Na₃AsP₂H₁₈ (space group P3̄m1) | PET-OMat-S (machine-learned potential) | V/N 9.3 Å³/atom
Al₃In₂GaN₆ (space group P1) | PBE | calculated density 5.191 g/cm3 | average nearest-neighbor distance 1.956 Å | lattice constant a 5.289 Å | lattice constant b 5.686 Å | c-axis length 5.696 Å | average nearest-neighbor distance around Ga (CN = 4) 1.973 Å
BiSbI₆ (space group R3), nanosheet, number of layers: 1 | HSE06 | ionization energy 6.69 eV
Ag₄Cu₄Zn₃Cd (space group Pmm2) | PET-OMAD-S (machine-learned potential) (remark: doubtful: the cell and its end members may not have kept one structure) | E_mix (ref. AgCuCd and AgCuZn, both Imma) 0.798 meV/atom
Na₁₀In₂Se₇S (space group Pm) | vdW-DF-cx | electron effective mass 0.24 m₀
GeTe, Sb substituting for Ge in a sheet, 12.5% Sb | PBEsol | WF 3.67 eV
Ni (space group Fm-3m) | PBE | lattice constant a 3.516 Å | calculated density 8.968 g/cm3 | average nearest-neighbor distance 2.486 Å | average nearest-neighbor distance around Ni (CN = 12) 2.486 Å [lab value: a = 3.52 Å (fcc, 298 K), density 8.9 g/cm³ (fibre)]
MgGeAs₂ (space group Pna2₁), (010) facet, 12.6 Å thick film | PBEsol | CBM depth below vacuum 4.16 eV
ordered PtGe₀.₅Si₀.₅ (space group P4mm), (110) facet, 9.8 Å thick film | PBEsol | WF 4.90 eV
h-ScN (space group P6₃/mmc) | LDA | computed maximum gap around the Fermi energy 0.321 eV | computed highest occupied to lowest unoccupied eigenvalue gap 0.321 eV [lab value: ScN (rock salt, Fm-3m): band gap 1.2 eV (ARPES)]
CdCl2-type MgCl₂, nanosheet, 4-layer | PBE+D3(BJ) | average nearest-neighbor distance 2.505 Å | thickness between the outermost atoms 20.32 Å | mean interlayer d-spacing 5.853 Å
CdZnSb4 (space group F222), (110) surface, 6.9 Å film | LDA (remark: doubtful: the gap is so narrow that the bands may be crossed or inverted) | computed band gap 0.03 eV
Ti₂NbVO₈ (space group C222) | r²SCAN+rVV10 (remark: doubtful: it includes the strain energy of another functional's geometry) | E_mix (ref. TiVO₄ and TiNbO₄, both P21) -54.87 meV/atom
TaPbSe₂ (space group P6̄m2), (112̄0) facet, 6.8 Å thick film | r²SCAN+rVV10 (remark: doubtful: it includes the strain energy of another functional's geometry) | surface energy σ 1.03 J/m^2
Rb₄PdPtC₄ (space group C2/m), (010) facet, 8.0 Å thick film | PBEsol | CBM depth below vacuum 1.82 eV
MoSSe (space group P6̄m2), As(Se), sublattice concentration 1/8 | HSE03 | computed maximum gap around the Fermi energy 0.421 eV | computed highest occupied to lowest unoccupied eigenvalue gap 0.000 eV [lab value: MoSSe (P3m1): optical gap 1.78 eV (film, 1 layer, 0 K, photoluminescence of the neutral exciton)]
ordered Hf₀.₅Zr₀.₅O₂ (space group P2₁), (100) facet, 5.1 Å thick film | PBE | CBM depth below vacuum 3.85 eV
AgCuGa₂Se₄ (space group I4̄), V(Cu)⁰, 32-atom supercell, elemental reference states | PBEsol | formation energy 0.54 eV
PbSi₃C₃Sn (space group Pm) | r²SCAN | average nearest-neighbor distance around Pb (CN = 4) 2.938 Å
Ga₄P₂AsSb (space group R3m), Si(As), sublattice concentration 1/4 | PBEsol (remark: doubtful) | substitution energy E_sub 0.77 eV
MgCd₂S₃ (space group Cm) | r²SCAN | V/N 24.4 Å³/atom
ordered Zr₀.₇₅Ti₀.₂₅N (space group R3̄m), Hf(Zr) (site 2 of 2), sublattice concentration 1/12 | vdW-DF-cx | mean density of states in a window of roughly ±0.4 eV centred on EF 0.350 states/eV per atom
NiIn₄ (space group Ccce) | PBEsol | V/N 21.9 Å³/atom
LaYGeO₅ (space group Pc), F(O) (site 4 of 10), sublattice concentration 1/20 | PBE | substitution energy E_sub 0.50 eV